DFT results

## rhombohedral zirconium titanate [R-3m, No. 166]
PBEsol results
lattice constant a: 3.508 Å
lattice constant c: 16.80 Å
density ρ: 5.649 g/cm³
mean NN distance: 2.088 Å
experiment: ZrTiO4 (orthorhombic, Pbcn): density 5.06 g/cm³

## monoclinic sodium titanium chromium oxide Na2Ti8CrO19 [C2/m, No. 12]
PBE+U results
lattice constant a: 12.31 Å
b: 3.780 Å
lattice constant c: 15.79 Å
conventional unit-cell parameter β: 104.0 deg

## Ni2InSb [Pmn21]
PBEsol results
lattice constant a: 3.832 Å
b: 6.115 Å
lattice constant c: 5.474 Å
density ρ: 9.164 g/cm³
mean NN distance: 2.561 Å
minimum first-shell coordination distance d_min of Sb: 2.517 Å

## orthorhombic rhenium boride Re3B [Cmcm, No. 63]
PBE results
lattice constant a: 2.902 Å
b: 9.399 Å
lattice constant c: 7.344 Å
density ρ: 18.88 g/cm³
mean NN distance: 2.233 Å
minimum first-shell coordination distance d_min of B: 2.218 Å
experiment: a = 2.89, b = 9.313, c = 7.258 Å (diffraction, on the paper's own axes), density 19.36 g/cm³ (orthorhombic, theoretical density)

## orthorhombic Ti3W3Ir2 intermetallic [Pmm2, No. 25], +1.2% (001) biaxial strain
r²SCAN results
lattice constant a: 4.995 Å
b: 5.101 Å
lattice constant c: 4.941 Å
density ρ: 14.24 g/cm³
mean NN distance: 2.558 Å
minimum first-shell coordination distance d_min of Ti: 2.453 Å

## trigonal Sn2SSe3 [P-3m1, No. 164], uniaxial strain ∥ [1-100]: -2%
PBE+D3(BJ) results
lattice constant a: 3.745 Å
lattice constant c: 24.00 Å
density ρ: 5.698 g/cm³
mean NN distance: 2.662 Å
minimum first-shell coordination distance d_min of Se: 2.693 Å
first-shell Se bond distance (max.): 2.719 Å

## Ti2MoVSi4 [Pmm2], +1.5% biaxial strain in the (010) plane
PBE results
lattice constant a: 2.982 Å
b: 7.931 Å
lattice constant c: 4.999 Å
density ρ: 4.985 g/cm³
mean NN distance: 2.576 Å
minimum first-shell coordination distance d_min of Ti: 2.649 Å

## tetragonal hafnium titanium zirconium oxide HfTiZr2O8 [I-42m, No. 121], uniaxial strain ∥ [001]: -0.75%
r²SCAN results
lattice constant a: 5.038 Å
lattice constant c: 10.33 Å
density ρ: 6.801 g/cm³
mean NN distance: 1.983 Å
minimum first-shell coordination distance d_min of Ti: 1.857 Å
first-shell Ti bond distance (max.): 1.857 Å

## monoclinic Hf4CN3 [C2/m, No. 12], C2/m (form 1) before relaxation
r²SCAN results
lattice constant a: 10.17 Å
b: 4.534 Å
lattice constant c: 9.095 Å
density ρ: 13.60 g/cm³
mean NN distance: 2.251 Å
conventional unit-cell parameter β: 116.6 deg

## orthorhombic Hf2TiCN2 [Imm2, No. 44], +2.25% (001) biaxial strain
r²SCAN results
lattice constant a: 3.232 Å
b: 4.590 Å
lattice constant c: 9.368 Å
density ρ: 10.63 g/cm³
mean NN distance: 2.225 Å
minimum first-shell coordination distance d_min of N: 2.231 Å

## tetragonal lanthanum iron aluminum oxide La2FeAlO6 [I4/m, No. 87]
PBE results
remark: doubtful: the run may have ended in a false, metastable or unconverged electronic or spin state
lattice constant a: 5.430 Å
lattice constant c: 7.757 Å
density ρ: 6.632 g/cm³
mean NN distance: 2.038 Å
minimum first-shell coordination distance d_min of Fe: 1.968 Å
first-shell Fe bond distance (max.): 1.979 Å

## tetragonal cesium lithium copper bromide CsLiCu2Br6 [I-4m2, No. 119], under an applied pressure of 1.5 GPa
r²SCAN results
lattice constant a: 7.158 Å
lattice constant c: 10.45 Å
density ρ: 4.629 g/cm³
mean NN distance: 2.634 Å

## Nb2WTiO8 [Pm]
PBE results
lattice constant a: 4.881 Å
b: 2.899 Å
lattice constant c: 9.771 Å
density ρ: 6.552 g/cm³
mean NN distance: 1.998 Å
conventional unit-cell parameter β: 90.94 deg

## hexagonal vanadium niobium nitride VNbN2 [P-6m2, No. 187]
PBE results
lattice constant a: 2.893 Å
lattice constant c: 5.361 Å
density ρ: 7.343 g/cm³
mean NN distance: 2.120 Å
minimum first-shell coordination distance d_min of N: 2.097 Å
first-shell N bond distance (max.): 2.188 Å

## monoclinic InAlB2N4 [Pm, No. 6], +3% (010) biaxial strain
r²SCAN results
lattice constant a: 5.135 Å
b: 2.734 Å
lattice constant c: 6.302 Å
density ρ: 4.215 g/cm³
mean NN distance: 1.638 Å
minimum first-shell coordination distance d_min of B: 1.482 Å

## orthorhombic barium metasilicate [Amm2, No. 38], +2% (001) biaxial strain
PBEsol results
lattice constant a: 3.256 Å
b: 6.460 Å
lattice constant c: 6.426 Å
density ρ: 5.244 g/cm³
mean NN distance: 1.877 Å
minimum first-shell coordination distance d_min of O: 1.622 Å
experiment: unstrained BaSiO3 (orthorhombic, P212121): density 4.399 g/cm³ (298 K)